Within revPBE+D3, Al2Mo3O12 (P21/c) (remark: D3 may have made this false) is found to have a static dielectric constant of 7.2.
Within r2SCAN+D4, orthorhombic BaSm$_{2}$ZnO$_{5}$ (Pnma, No. 62) is found to have a static dielectric constant of 21.1. When it is measured, the static permittivity is 18.5 (ceramic, microwave frequency (GHz)).
monoclinic Ca$_{4}$GdO(BO$_{3}$)$_{3}$ (Cm, No. 8) was studied in r2SCAN, with HSE06's ε∞, where its static dielectric constant equals 10.3. In experiments on it, the static permittivity is 14 (along b, free permittivity ε22).
Within DFT (r2SCAN), double perovskite Ca$_{2}$AlNbO$_{6}$ is found to have a static dielectric constant of 23.5. In the lab, Ca2AlNbO6 (P21/c) shows a static permittivity of 27 (ceramic, at 7.02 GHz).
Within r2SCAN+rVV10, monoclinic LiZnPO$_{4}$ (Cc, No. 9) is found to have a static dielectric constant of 5.7.
ZnO was studied in BLYP, where its static dielectric constant equals 11.0. Experiment gives it a static permittivity of 9 (300 K, bulk).
antifluorite Mg$_{2}$Ge was studied in revPBE, where its static dielectric constant equals 25.3. As measured, it has a static permittivity of 21.7.
cubic BaZrO$_{3}$ was studied in RPBE, where its static dielectric constant equals 106.0. As measured, it has a static permittivity of 43 (perovskite, 298 K).
pyrite FeS$_{2}$ (Pa-3, No. 205) was studied in HSE06+D3, where its static dielectric constant equals 10.9. Experimentally, it has a static permittivity of 26.31 (infrared reflectivity oscillator fit).
orthorhombic Na$_{2}$W$_{2}$O$_{7}$ (Cmce, No. 64) was studied in r2SCANh, where its static dielectric constant equals 8.4. Experiment gives it a static permittivity of 8.1 (ceramic, microwave frequency).
Within DFT (r2SCAN), chalcopyrite ZnSiAs$_{2}$ is found to have a static dielectric constant of 12.5.
orthorhombic BaY$_{2}$ZnO$_{5}$ (Pnma, No. 62) was studied in PBE0, where its static dielectric constant equals 19.9. As measured, it has a static permittivity of 15.4 (ceramic, at 10 GHz).